Computed values

Crystal & Space group & Case & experiment & Functional & Remark & Result \\
\hline
PbZnSeTe & P3m1 & - & - & PBE & without LO-TO splitting & top zone-centre optical mode 178 1/cm \\
NaScSTe & #160 & R3m-type order, 50% pairs of dissimilar atoms & - & r2SCANh & - & computed energy band gap 1.36 eV \\
HfTa2NbO8 & #44 & (100) in-plane biaxial strain of +1.6%, no out-of-plane cell relaxation & - & r2SCAN & - & mean density of states in a window of roughly ±0.4 eV centred on EF 0.299 states/eV per atom; strain-induced change in total energy 10.94 meV/atom; ⟨σ∥⟩ (tension positive) 9.137 GPa \\
MnZnS2 & #8 & - & - & r2SCAN & - & largest on-site spin moment 4.121 Bohr magnetons \\
SiTi & #225 & -0.5% (001) biaxial strain & - & PBEsol & - & average volume per atom 15.9 Å3/atom \\
ordered Hf0.25Zr0.75O2 & #111 & -3% (110) biaxial strain & - & PBE & - & computed lowest direct bandgap 4.087 eV \\
WSSe & - & 2D form, +3.2% in-plane biaxial strain & - & HSE06@PBE & doubtful & IP 5.13 eV \\
PtCu3 & #221 & - & - & revPBE & - & average volume per atom 13.2 Å3/atom \\
ordered ZnSe0.4Te0.6 & #119 & [001] axis strained uniaxially by +1.5% & - & LDA & - & strain-induced change in total energy 0.747 meV/atom; uniaxial stress (tension positive) 0.634 GPa \\
ordered In0.125Ga0.875Te0.375Se0.625 & #156 & - & - & PET-MAD-S 1.6+D3(BJ) (machine-learned potential) & - & elastic stiffness c44 9.40 GPa \\
NbCoSn & F-43m & +1.5% biaxial strain in the (001) plane & - & PBEsol & - & strain-induced change in total energy 7.820 meV/atom; ⟨σ∥⟩ (tension positive) 5.039 GPa \\
ordered Hf0.5Zr0.5S2 & #10 & (100) in-plane biaxial strain of +2%, no out-of-plane cell relaxation & - & WC & - & computed energy band gap 0.78 eV \\
Fe5Co3 & Im-3m & +1.6% biaxial strain in the (001) plane & - & WC & - & magnetic moment 2.27 Bohr magnetons per atom \\
Y2PdInSn4 & #123 & - & - & PET-OMat-S (machine-learned potential) & - & lowest Γ-point phonon frequency excluding acoustic modes (imaginary reported as negative) 46.39 1/cm \\
rocksalt CdS & - & - & CdS (F-43m): volume 24.81 Å³/atom (diffraction) & PBEsol & - & average volume per atom 19.8 Å3/atom \\
NdYV8B2 & P6/mmm & - & - & PBE & - & a 5.500 Å; c 7.047 Å \\
MoNb6N7 & #166 & - & - & PBE & - & mean density of states in a window of roughly ±0.4 eV centred on EF 0.515 states/eV per atom \\
Pb3ZrNb2O9 & #65 & (001) in-plane biaxial strain of +2.4%, no out-of-plane cell relaxation & - & r2SCAN & - & mean density of states in a window of roughly ±0.4 eV centred on EF 0.329 states/eV per atom; strain-induced change in total energy 20.47 meV/atom; ⟨σ∥⟩ (tension positive) 9.229 GPa \\
MnCoPdNi & #47 & - & - & r2SCAN & - & mean density of states in a window of roughly ±0.2 eV centred on EF 0.521 states/eV per atom; average vF 4.713 10⁵ m/s; spin polarization P close to the Fermi level -47.09 %; largest on-site spin moment 3.791 Bohr magnetons \\
YAlO3 & #167 & - & - & PBEsol & - & computed lowest direct bandgap 5.096 eV \\
anti-Ruddlesden-Popper Ca4Sb2O & #139 & - & - & PBE & doubtful & static dielectric constant ε0 36.4 \\
PdWSe4 & #10 & - & - & r2SCAN+rVV10 & - & mean density of states in a window of roughly ±0.2 eV centred on EF 0.550 states/eV per atom \\
RuCoNiSi6 & #156 & [1-100] axis strained uniaxially by -1% & - & PBEsol & - & a 3.798 Å; c 9.541 Å; mass density 5.357 g/cm³; mean nearest-neighbor separation 2.310 Å; minimum first-shell distance around Co 2.257 Å; maximum first-shell bond length around cobalt 2.343 Å \\
MgSnN2 & #160 & - & - & PBE & - & lowest Γ-point phonon frequency excluding acoustic modes (imaginary reported as negative) 122.5 1/cm \\